DFT results

Task: estimate the DFT-PBEsol result for a lanthanum dopant on a manganese site in Mn1 O3 Zn1 (R32) (1-in-8 replacement).
Answer: theoretical widest gap in the density of states around E_F 0.816 eV and theoretical occupied-unoccupied gap 0.000 eV

Q: What does DFT-PBEsol give for Mg3 S5 Se1 Zn3 (P3m1)?
A: The theoretical widest gap in the density of states around E_F is 1.811 eV and the theoretical occupied-unoccupied gap is 1.811 eV.

Q: What does PBEsol0 give for the neutral tellurium vacancy in vacancy-ordered double perovskite Rb2TeCl6 (Fm-3m) (36-atom host supercell)?
A: The theoretical widest gap in the density of states around E_F is 3.118 eV and the theoretical occupied-unoccupied gap is 1.369 eV.
As measured, undoped Rb2TeCl6 (Fm-3m) has an optical gap of 2.38 eV (300 K, diffuse reflectance).

Q: What does HSE03 give for Mo2 S1 Se2 Te1 (P3m1)?
A: The theoretical widest gap in the density of states around E_F is 0.517 eV and the theoretical occupied-unoccupied gap is 0.517 eV.

Task: estimate the HSE03 result for a neutral germanium-on-zirconium antisite (site 2 of 2) in Ge1 O8 Si1 Zr2 (I-4) (24-atom host supercell) (remark: doubtful).
Answer: theoretical widest gap in the density of states around E_F 2.722 eV

Task: estimate the DFT-PBE result for the neutral phosphorus vacancy in As1 In3 P2 (I-4m2) (30-atom host supercell).
Answer: theoretical widest gap in the density of states around E_F 0.583 eV and theoretical occupied-unoccupied gap 0.000 eV

Task: estimate the SCAN result for a zinc dopant on a gallium site (site 2 of 3) in ordered Ga0.75Al0.25As (Pm) (16.7% Zn doping).
Answer: theoretical widest gap in the density of states around E_F 0.698 eV and theoretical occupied-unoccupied gap 0.000 eV
In experiments on Ga0.75Al0.25As (alloy, F-43m), the band gap is 1.81 eV (film, 300 K, direct, reflectivity).

Q: What does PBE+D3 give for a neutral sulfur-on-selenium antisite (site 1 of 3) in Ga3 In1 S1 Se3 (P3m1) (32-atom host supercell)?
A: The theoretical widest gap in the density of states around E_F is 0.839 eV and the theoretical occupied-unoccupied gap is 0.839 eV.

Q: What does DFT-PBEsol give for a zirconium dopant on a tantalum site in M'-type GdTaO4 (1-in-4 replacement)?
A: The theoretical widest gap in the density of states around E_F is 3.292 eV and the theoretical occupied-unoccupied gap is 0.000 eV.

Q: What does PBE+D3(BJ) give for rock salt CaSe (Fm-3m)?
A: The theoretical widest gap in the density of states around E_F is 2.252 eV and the theoretical occupied-unoccupied gap is 2.252 eV.
As measured, it has a band gap of 3.85 eV.

Q: What does DFT-PBEsol give for a vanadium dopant on a germanium site in Al1 Ge1 K1 O4 (P31c) (1-in-6 replacement)?
A: The theoretical widest gap in the density of states around E_F is 3.490 eV and the theoretical occupied-unoccupied gap is 0.000 eV.

Q: What does hybrid DFT (HSE06) give for a neutral Mo vacancy in Na2MoO4 (Fd-3m) (28-atom cell)?
A: The theoretical widest gap in the density of states around E_F is 3.017 eV, the theoretical occupied-unoccupied gap is 3.017 eV, the total magnetic moment per cell is 6 μ_B and the largest local magnetic moment (spin contribution) is 1.388 μ_B.
In experiments on undoped Na2MoO4 (Fd-3m), the optical gap is 4.57 eV (absorption edge from [F(R)hv]^2 plot, UV-Vis diffuse reflectance).

Q: What does MS2 give for Al1 B3 P4 (P-4m2)?
A: The theoretical widest gap in the density of states around E_F is 0.829 eV and the theoretical occupied-unoccupied gap is 0.829 eV.

Task: estimate the HSEsol result for the neutral zinc vacancy (site 3 of 3) in Cd2 Mg1 O6 Zn3 (P3m1) (36-atom host supercell).
Answer: theoretical widest gap in the density of states around E_F 0.659 eV and theoretical occupied-unoccupied gap 0.000 eV

Q: What does r²SCANh give for Ge substituting for As in In2AlP2As (P3m1) (1 in 4) (remark: doubtful)?
A: The theoretical widest gap in the density of states around E_F is 0.913 eV, the total magnetic moment per cell is 0.000 μ_B and the largest local magnetic moment (spin contribution) is 0.000 μ_B.

Task: estimate the DFT-PBE result for GeC (P-6m2).
Answer: theoretical widest gap in the density of states around E_F 0.776 eV and theoretical occupied-unoccupied gap 0.776 eV